First-principles data

[PBE+U] CuGaOTe (P3m1): DOS within ~0.2 eV of EF = 0.444 states/eV per atom, average Fermi velocity = 4.643 10⁵ m/s
[PBE+D3(BJ)] ordered MoSe1.5Te0.5 (P-3m1), P-3m1 order with 24% unlike pairs: density = 7.445 g/cm3, average nearest-neighbour interatomic distance = 2.560 Å, unit-cell edge length a = 3.327 Å, cell length c = 25.89 Å
[GGA-PBEsol] HfSn3Se6S2, 2D sheet: E_vac − E_CBM = 5.8 eV
[rev-vdW-DF2] Ge4SSe3 (Pm), -3% biaxial strain in the (001) plane, other dimensions held: average nearest-neighbour interatomic distance = 2.525 Å, minimum distance from Ge to its nearest neighbors = 2.443 Å, longest Ge–X distance (X = first-shell neighbor) = 2.613 Å
[LDA] Mg2PCl (P3m1) (remark: doubtful): orientationally averaged effective hole mass (harmonic average) = 0.388 mₑ
[GGA-PBEsol] Ga2AsSb (R3m), on the lattice of In2AsSb (remark: doubtful): DOS within ~0.2 eV of EF = 0.059 states/eV per atom
[GGA-PBE] lanthanum ruthenium aluminum oxide La2RuAlO6 (P4/mmm), at 6 GPa: DOS within ~0.2 eV of EF = 0.301 states/eV per atom, spin polarization near the Fermi level = -18.37 %, largest on-site spin moment = 0.432 μB
[GGA-PBEsol] rock salt NbN: B0 = 337 GPa [expt.: bulk modulus = 292 GPa (single crystal, from measured single-crystal elastic constants)]
[r²SCAN] Cu3VSe2S2 (Cmm2): orientationally averaged effective hole mass (harmonic average) = 0.632 mₑ
[GGA-PBE] Al2InGaTeSe3, 2D sheet, +2% biaxial strain in its plane (remark: doubtful): VBM depth below vacuum = 5.9 eV
[LDA] Ag (Im-3m): average Fermi velocity = 14.02 10⁵ m/s
[TPSS] MnFeIr3Ni3 (P-4m2): DOS within ~0.2 eV of EF = 1.008 states/eV per atom, spin polarization near the Fermi level = 12.90 %, largest on-site spin moment = 2.806 μB
[GGA-PBEsol] ordered Ge0.375Si0.625 (Amm2): frequency of the lowest Γ-point optical mode (negative values denote imaginary frequencies) = 76.29 cm-1
[GGA-PBEsol] NbSTe, 2D sheet: DOS within ~0.2 eV of EF = 1.147 states/eV per atom, in-plane ⟨Y2D⟩ = 82.47 N/m
[GLLB-SC] Sc2Se2Te, sheet, -1.5% biaxial strain in its plane: theoretical smallest direct gap = 1.816 eV
[PBE0] SnSi7 (P-43m): theoretical band gap Eg = 1.5 eV